rhombohedral LaOF (space group R-3m); r²SCAN+rVV10; volume per atom 15.8 Å^3/atom [measured: volume 15.96 Å³/atom (diffraction)]
Sc3Al5O12 (space group No. 230); DFT-LDA; shear modulus of elasticity 111 GPa; modulus of elasticity 282 GPa
RbHf2Sb3O12 (space group No. 167); r2SCAN meta-GGA; hole self-trapping energy 0.994 eV; energy of the self-trapped hole level above the valence band maximum 2.65 eV
LaSn5 (space group No. 71); r²SCAN+rVV10; shear modulus of elasticity 28 GPa; modulus of elasticity 71 GPa